Calculated properties

r²SCAN gives Nb5Ag2 (I4/mmm) (-1.2% equibiaxial strain in (110)) a volume of 18 Å³/atom. vdW-DF3-opt2 gives rock-salt CdTe a volume of 28 Å³/atom. When CdTe (F-43m) is measured, the volume is 34.01 Å³/atom (diffraction). HSE12s+SOC gives LuAsSb (P4/nmm) a volume of 24 Å³/atom. revTPSS predicts that MnPd9Au2 (P4/mmm) has a volume of 15 Å³/atom. SevenNet-l3i5 (machine-learned potential) predicts that TiRuNi3Al3 (Amm2) (+0.8% uniaxial strain along [100]) has a volume of 13 Å³/atom. r²SCAN predicts that Pb6S2SeTe3 (Pmmm) (+1.5% equibiaxial strain in (001)) has a volume of 32 Å³/atom. MACE-MPA-0+D3(BJ) (machine-learned potential) gives BaIn2O4 (R-3m) a volume of 17 Å³/atom. Measurements on BaIn2O4 (P21/c) find a volume of 14.68 Å³/atom (diffraction). r²SCAN predicts that Mo4CrMn3 (P4/mmm) (+2% equibiaxial strain in (001)) (remark: doubtful) has a volume of 14 Å³/atom. r²SCAN gives Y3TaSe7 (Cmcm) a volume of 27 Å³/atom. PET-MAD-S 1.6 (machine-learned potential) predicts that blue gold (AuIn2) (+3% equibiaxial strain in (110)) has a volume of 24 Å³/atom. As measured, unstrained AuIn2 (Fm-3m) has a volume of 22.91 Å³/atom (diffraction). GGA-PBEsol gives Co3Pt2PdNi6 (Pmm2) a volume of 12 Å³/atom. GGA-PBEsol gives Co4Pd3Ni3 (P3m1) (uniaxially strained by -2% along [11-20]) a volume of 12 Å³/atom. r²SCAN gives SnSi5 (P-3m1) a volume of 22 Å³/atom. GGA-PBEsol gives TiPd2In (P4/mmm) a volume of 16 Å³/atom. MS-B86bl gives RuSi (Pmmn) a volume of 13 Å³/atom. PET-MAD-S 1.6 (machine-learned potential) gives WAs2 (Cmc21) (uniaxially strained by -1.5% along [001]) a volume of 17 Å³/atom. r²SCAN gives Sc3As2S (P63/mmc) a volume of 20 Å³/atom. GGA-PBEsol predicts that Ni5GaP (P4/mmm) (-1.6% equibiaxial strain in (100)) has a volume of 11 Å³/atom. HISS gives Y2FeNiGe4 (Amm2) a volume of 17 Å³/atom. PET-OMat-S (machine-learned potential) gives CuCo5 (Cmmm) a volume of 11 Å³/atom. HSE06 predicts that Cu5InF8 (C2/m) has a volume of 15 Å³/atom. r²SCAN gives Y4CoCuS2 (Amm2) (-3% equibiaxial strain in (001)) a volume of 20 Å³/atom. r²SCAN predicts that Y4SiO8 (C2/m) (P = 3 GPa) has a volume of 13 Å³/atom. GGA-PBEsol gives LiHg2TlTe4 (C2) a volume of 34 Å³/atom. PET-OMAD-S (machine-learned potential) gives In2S3 (R-3c) (uniaxially strained by +1% along [11-20]) a volume of 22 Å³/atom. When unstrained In2S3 (R-3c) is measured, the volume is 21.83 Å³/atom (diffraction). GGA-PBEsol gives ordered Cs1.5Li1.5As (R-3m) a volume of 33 Å³/atom. r2SCAN+D3(BJ) predicts that WSeTe (C2/m) (C2/m-type order, 65% pairs of dissimilar atoms) has a volume of 23 Å³/atom. r²SCAN predicts that CaYPTe (R3m) has a volume of 27 Å³/atom. r²SCAN gives Ag6GeSO8 (I41/amd) (-1% equibiaxial strain in (001)) a volume of 14 Å³/atom. When unstrained Ag6GeSO8 (I41/amd) is measured, the volume is 14.42 Å³/atom (diffraction). GGA-PBEsol gives U2Cu2In (P4/mbm) (remark: not the ground state) a volume of 19 Å³/atom. Stillinger-Weber (force field) gives Cd6S5Te (R3) (P = 3 GPa) a volume of 25 Å³/atom. PET-OMat-S (machine-learned potential) predicts that Y4AsSb2Se (Imma) (Imma order with 62% unlike pairs) has a volume of 27 Å³/atom.